BeAlSiO4(OH) [P21/c]; optB88-vdW; volume per atom: 8.8 Å³/atom; vs lab value: volume = 8.67 Å³/atom (diffraction)
Ru2CeSi2 [No. 139]; r²SCAN+rVV10; net magnetic moment μ: 0.19 Bohr magnetons per atom
Ba5In4Te4S7 [Imm2]; B3LYP; volume per atom: 34.3 Å³/atom; vs lab value: volume = 31.43 Å³/atom (293 K, diffraction)
X2-Y2SiO5; DFT-LDA; formation energy per atom: -3.73 eV atom⁻¹; vs lab value: formation enthalpy = -2868 kJ/mol (high-temperature drop solution calorimetry)